orthorhombic CaNd$_2$ZrN$_4$ [Fmm2, no. 42]
functional: r2SCAN
cell volume per atom: 15.7 Å³ per atom

rhombohedral ordered Cd$_{0.8}$Zn$_{0.2}$S [R3m, no. 160]
functional: HSE06+D3
cell volume per atom: 23.4 Å³ per atom

monoclinic LaY$_3$Sc$_4$O$_{12}$ [Pm, no. 6]
functional: r2SCAN+rVV10
cell volume per atom: 12.4 Å³ per atom

triclinic Bi$_2$Cu$_5$B$_4$O$_{14}$ [P$\bar{1}$, no. 2]
functional: r2SCAN+U
cell volume per atom: 11.9 Å³ per atom

cubic Ti$_3$AlO [Pm$\bar{3}$m, no. 221]
functional: r2SCAN
cell volume per atom: 13.8 Å³ per atom

orthorhombic CuMg$_2$InS$_4$ [Pmn2$_1$, no. 31]
functional: HSEsol
cell volume per atom: 21.6 Å³ per atom

Tl2CS3 [C2/c]
functional: HSEsol
cell volume per atom: 25.3 Å³ per atom

CaCN2 [R-3m]
functional: r2SCAN
cell volume per atom: 14.5 Å³ per atom
expt.: volume = 14.54 Å³/atom (diffraction)

GeVO2 [R-3m]
functional: r2SCAN
cell volume per atom: 11.9 Å³ per atom

Cu3Au-type TiPt$_3$
functional: r2SCAN
cell volume per atom: 15.1 Å³ per atom
expt.: volume = 14.80 Å³/atom (diffraction)

tetragonal ScTi$_3$As$_2$ [I4mm, no. 107]
functional: r2SCAN+rVV10
cell volume per atom: 16.7 Å³ per atom

double perovskite Ca$_2$InTaO$_6$
functional: PBEsol
cell volume per atom: 12.4 Å³ per atom

trigonal SnV$_2$O$_6$ [P$\bar{3}$1m, no. 162]
functional: r2SCAN
cell volume per atom: 10.4 Å³ per atom

tetragonal RaAg$_2$GeS$_4$ [I$\bar{4}$2m, no. 121]
functional: r2SCAN+rVV10
cell volume per atom: 24.0 Å³ per atom

M-type LuTaO$_4$ [C2/c, no. 15]
functional: r2SCAN
cell volume per atom: 11.8 Å³ per atom
expt.: LuTaO4 (P2/c): volume = 11.92 Å³/atom (diffraction)

B2 TlCl
functional: PBE0
cell volume per atom: 29.1 Å³ per atom
expt.: volume = 29.68 Å³/atom (diffraction)